First-principles data

We ran DFT (PBEsol) on Ni<sub>4</sub>ScHfSi<sub>4</sub> in Cmmm and found that its volume is 13.4 Å³/atom. When Rh2O3(II)-type indium oxide (uniaxial strain ε = -0.75% along [010]) is calculated with CHGNet 0.3.0 (machine-learned potential), the volume is 12.8 Å³/atom. In experiments on unstrained In2O3 (R-3c), the volume is 12.61 Å³/atom (diffraction). We ran DFT (r2SCAN) on LaBaSi<sub>2</sub> in Cmcm and found that its volume is 29.2 Å³/atom. We ran DFT (r2SCAN) on Au2CuSiTe4 in I-4 and found that its volume is 28.1 Å³/atom.